r2SCAN predicts that Co4Ti3Mg in R-3m has a computed energy gap of 0.00 eV.

HSE06 gives NbO(PO4) in P4/nmm a computed min. direct gap of 5.28 eV, a computed band-gap energy (incl. SOC) of 4.99 eV, a calculated density of 3.95 g cm⁻³ and a signed distance to the hull of all other phases (positive above) of 22 meV per atom.

Experimentally, NaPF6 (Fm-3m) has a volume of 13.79 Å³/atom (diffraction). r2SCAN+rVV10 predicts that NaPF6 (sodium hexafluorophosphate) in Fm-3m has a volume of 14.2 A^3/atom.

Experimentally, CrInO3 (Pnma) has an ordered moment of 2.5 μB (for Cr, 1.5 K, neutron powder diffraction). r2SCAN+rVV10 gives perovskite CrInO3 a maximum atomic magnetic moment μ_max of 2.37 μ_B, a μ_0M of 0.00 T and an energy by which FM order is favored over the best competing order of -25 meV per magnetic atom.

r2SCAN+rVV10 gives Bi5Ba3 in Cmcm a net spin moment of 0.00 Bohr magnetons per atom.

r2SCAN gives Ag2NiF4 in P21/c a calculated density of 6.45 g cm⁻³, a signed distance to the hull of all other phases (positive above) of 8 meV per atom and a cohesive energy of 3.60 eV per atom.

r2SCAN+rVV10 gives PdHg3Ag8Ge4Te8S8 in C2 a bulk modulus B_0 of 45 GPa.

r2SCAN+U gives a (11-20)-oriented surface of Mn2SrF6 in P-31m a surface energy per unit area of 0.59 J/m2.

r2SCAN gives the (011) surface of Ca8Ta11AsO38 in P2 a surface energy per unit area of 1.04 J/m2.

r2SCAN+rVV10 predicts that a (20-21)-oriented surface of In2SrP2 in P63/mmc (remark: may be polar) has a surface energy per unit area of 0.94 J/m2.

r2SCAN predicts that MnAs2O6 in P-31m has a net spin moment of 0.00 Bohr magnetons per atom.

r2SCAN gives InAg3Sr2 in Cm a formation energy of -0.34 eV per atom.

r2SCAN gives a (110)-oriented surface of CoAc3O6 in Cmc21 (remark: about 0.7 eV more on a face of like energy) an electron affinity (semilocal DFT) of 2.27 eV and a semilocal ionisation potential IP = E_vac − E_V of 3.15 eV.

r2SCAN predicts that ThCr2Si2-type Pd2LaAs2 has a formation energy of -0.99 eV per atom.

As measured, ScCuS2 (P3m1) has a volume of 18.40 Å³/atom (diffraction). PBEsol gives ScCuS2 in P3m1 a volume of 17.5 A^3/atom.

HSE06 predicts that K2SnBr6 (potassium hexabromostannate(IV)) in P21/c has a computed min. direct gap of 2.90 eV and a computed band-gap energy (incl. SOC) of 2.82 eV.